* Ti6LiAs2 in P-62m: DFT (PBEsol) bulk modulus K 128 GPa
* Mn3Pd2 in P4/mmm: DFT (PBEsol) (remark: not the ground state; doubtful; without LO-TO splitting) highest phonon wavenumber at q = 0 (without LO–TO splitting) 247 cm-1
* A15 Mo3Sn in Pm-3n, -0.8% biaxial strain in the (110) plane: hybrid DFT (HSE06) DOS near E_F (about ±0.2 eV) 0.472 states/eV per atom, ΔE vs. the undeformed cell 2.773 meV per atom, direction-averaged in-plane stress σ_ip (positive for tension) -3.409 GPa
* Sc2AsSe in P4/mmm: DFT (r2SCAN) Debye temperature from elastic constants 421.2 K
* NbF4 in I4/mmm: r²SCAN+rVV10+SOC DOS near E_F (about ±0.2 eV) 0.450 states/eV per atom
* ZnO in F-43m, +2.4% uniaxial strain along [001]: PBEsol0 mean atomic volume 11.6 A^3/atom; vs measured: unstrained ZnO (P63mc): volume 11.80 Å³/atom (diffraction)
* Cs4PI in C2/m: DFT (r2SCAN) mass density 3.350 g/cm³, nearest-neighbor distance averaged over all atoms 3.579 Å, mean nearest-neighbour (NN) distance of phosphorus for a coordination number of 8 3.624 Å
* In3Al2As3Sb2 in R3m, (10-10) biaxial strain, ε_∥ = +3%, ε_⊥ = 0: hybrid DFT (HSE06) ΔE vs. the undeformed cell 20.37 meV per atom, direction-averaged in-plane stress σ_ip (positive for tension) 3.541 GPa
* LaNiSi2 in R3m: WC DOS near E_F (about ±0.2 eV) 0.570 states/eV per atom, average band velocity magnitude at E_F 3.510 10⁵ m/s
* AgBiW2O8 in I-4: DFT (r2SCAN) lowest optical phonon frequency at Γ (imaginary shown as negative) 53.62 cm-1, average high-frequency dielectric constant 5.007, polarization-averaged long-wavelength refractive index 2.238, extraordinary minus ordinary refractive index -0.076
* LiAlC in F-43m: DFT (LDA) calculated lowest direct bandgap 3.477 eV
* Na2InScS4 in P-3m1: DFT (PBEsol) total (electronic + ionic) dielectric constant 15.4
* Mg4TaNbN6 in C2: DFT (PBEsol) bulk modulus K 192 GPa
* CoP2O6 in P-31m, at the lattice parameters of CoAs2O6: DFT (PBEsol) lowest optical phonon frequency at Γ (imaginary shown as negative) 109.1 cm-1
* In4AlGaAs4Sb2 in P1: DFT (r2SCAN) mean atomic volume 28.5 A^3/atom
* Ba2MgO3 in Immm: DD-r²SCANH calculated E_gap 4.22 eV
* GeGa2Te4 in R-3m: rVV10 DOS near E_F (about ±0.2 eV) 0.433 states/eV per atom, elastic constant C11 55.84 GPa, elastic constant C12 41.94 GPa, elastic constant C13 24.42 GPa, elastic constant C33 36.88 GPa, elastic constant C44 -4.64 GPa
* TaW5Mo2 in I4/mmm: hybrid DFT (HSE06) ΔE_f -0.06 eV atom⁻¹
* chalcopyrite MgSnP2, under uniaxial strain of +3.6% in the [110] direction, other dimensions fixed: hybrid DFT (HSE06) calculated lowest direct bandgap 1.866 eV
* Sc6Pd3LiAg2 in Immm: r²SCAN+D3(BJ)-ATM DOS near E_F (about ±0.4 eV) 0.709 states/eV per atom, mixing energy relative to Sc2PdAg and Sc2PdLi in the Fm-3m structure -2.019 meV per atom
* Cs2AgGaF6 in Fm-3m: r²SCAN+D3(BJ)-ATM ΔE_f -2.72 eV atom⁻¹
* CsLiPdF6 in P312: DFT (r2SCAN) total (electronic + ionic) dielectric constant 5.2
* La2PdCuGe2 in P-6m2, +1.6% [1-100] uniaxial strain: DFT (r2SCAN) (remark: without LO-TO splitting) highest phonon wavenumber at q = 0 (without LO–TO splitting) 222 cm-1
* ZrPt5 in Cmmm: DFT (LDA) DOS near E_F (about ±0.2 eV) 0.758 states/eV per atom